DFT results

At the HSE06 level, the (1 0 1) face of Ca₃Ga₂O₆ (No. 139) (7.4 Å thick film) shows a theoretical Eg (direct) of 3.724 eV.
At the HSE06 level, the (11-20) face of K₄MgCdSn₂ (No. 187) (5.2 Å thick film) shows a theoretical Eg (direct) of 0.666 eV.
According to HSE06, Ra₂Si (No. 225) (remark: doubtful: the gap is so narrow that the bands may be crossed or inverted) has a theoretical Eg (direct) of 0.413 eV.
At the HSE06 level, a (100)-oriented slab of strontium tellurate (SrTeO₄) (around 8 angstroms thick, outermost oxygen swapped out for sulfur) shows a theoretical Eg (direct) of 0.263 eV.
According to N12-SX, the (100) surface of CaAlSiN3 (P21) (4.9 Å film) has a theoretical Eg (direct) of 2.778 eV. Experimentally, bulk CaAlSiN3 (alloy, Cmc21) has a band gap of 5.0 eV.
According to PBEsol, the (1 0 0) face of BaAg₂SiSe₂Te₂ (No. 5) (11.0 Å thick film) (remark: doubtful: the cells may differ in a second way, such as a distortion that only some of them made, so their differences needn't come from the stated change) has a theoretical Eg (direct) of 0.982 eV.
According to HSE12s, Rb₂KAs (No. 194) has a theoretical Eg (direct) of 0.555 eV.
According to HSE03, Ba₂AgSbO₆ (No. 87) has a theoretical Eg (direct) of 2.027 eV.
According to HSE06, the (001) surface of KAuI4 (P21/c) (6.8 Å film) has a theoretical Eg (direct) of 1.572 eV.
According to HSE12, AlB₃N₄ (No. 160) has a theoretical Eg (direct) of 5.900 eV.
At the HSE06 level, the (100) surface of SrSeO3 (P21/m) (12.6 Å film) shows a theoretical Eg (direct) of 5.279 eV.
According to HSE06, the (1 0 0) face of Cs₂HfCl₄Br₂ (No. 12) (19.1 Å thick film) has a theoretical Eg (direct) of 5.079 eV.
According to HSE06, RbAgHgSe₂ (No. 12) has a theoretical Eg (direct) of 0.848 eV.
According to BLYP+D3, the (0 1 0) face of K₂CdSbH (No. 11) (9.6 Å thick film) has a theoretical Eg (direct) of 1.485 eV.
At the r2SCAN level, the (001) surface of CuPbAsO4 (P-1) (15.0 Å film) shows a theoretical Eg (direct) of 1.853 eV.
At the HSE06 level, the (0 1 0) face of Al₅NAs₄ (No. 8) (3.8 Å thick film) shows a theoretical Eg (direct) of 2.828 eV.
At the HSE06 level, the (0 1 0) face of SrAu₂SnS₄ (No. 23) (19.0 Å thick film) shows a theoretical Eg (direct) of 2.059 eV.
According to HSE06, the (11-20) face of Ga₄NP₂As (No. 156) (9.3 Å thick film) (remark: doubtful: the cells may differ in a second way, such as a distortion that only some of them made, so their differences needn't come from the stated change) has a theoretical Eg (direct) of 1.836 eV.
At the HISS level, the (11-20) face of MgCd₃STe₃ (No. 160) (4.5 Å thick film) shows a theoretical Eg (direct) of 3.363 eV.
According to HSE12, the (0 1 0) face of barium magnesium fluoride (BaMgF₄) (No. 36) (21.9 Å thick film) has a theoretical Eg (direct) of 9.144 eV. Experiment gives bulk BaMgF4 (Cmc21) an optical gap of 9.5 eV (absorption onset from transmission and excitation spectra).
At the TASK level, the (0 0 1) face of LuBiO₄ (No. 14) (7.6 Å thick film) shows a theoretical Eg (direct) of 0.976 eV.
At the HSE06 level, the (1 0 1) face of BaAlGeF (No. 129) (7.7 Å thick film) shows a theoretical Eg (direct) of 0.354 eV.
At the r2SCAN+rVV10 level, the (0 1 0) face of CsNa₂H₂F (No. 71) (9.2 Å thick film) shows a theoretical Eg (direct) of 3.732 eV.
According to HISS, the (1 0 0) face of CuSn₂GaO₄ (No. 12) (11.3 Å thick film) has a theoretical Eg (direct) of 2.853 eV.
At the vdW-DF level, the (0 0 1) face of BaMgO₂ (No. 62) (18.0 Å thick film) shows a theoretical Eg (direct) of 3.135 eV.
At the HISS+SOC level, LaScNiP₂ (No. 186) (remark: doubtful: the gap is so narrow that the bands may be crossed or inverted) shows a theoretical Eg (direct) of 0.658 eV.
According to GW (G0W0@r2SCAN), the (11-20) face of Li₂TiN₂ (No. 164) (7.6 Å thick film) has a theoretical Eg (direct) of 2.629 eV.
At the N12-SX level, the (11-20) surface of Cd3Hg2SeTe4 (R3m) (6.8 Å film) shows a theoretical Eg (direct) of 1.822 eV.
At the PBEsol level, the (110) surface of antifluorite Li2S (Fm-3m) (8.0 Å film) shows a theoretical Eg (direct) of 3.572 eV.
At the HSE06 level, the (0 0 1) face of SrH₄N₂ (No. 141) (13.6 Å thick film) shows a theoretical Eg (direct) of 3.377 eV.
At the HSE06 level, the (101) surface of ZnAl2Se4 (I-42m) (9.7 Å film) shows a theoretical Eg (direct) of 3.104 eV. Experimentally, bulk ZnAl2Se4 (I-4) has a band gap of 3.52 eV (13 K, optical energy gap).
According to vdW-DF3-opt2, the (0 1 0) face of α-rubidium telluride (No. 62) (5.5 Å thick film) has a theoretical Eg (direct) of 1.244 eV.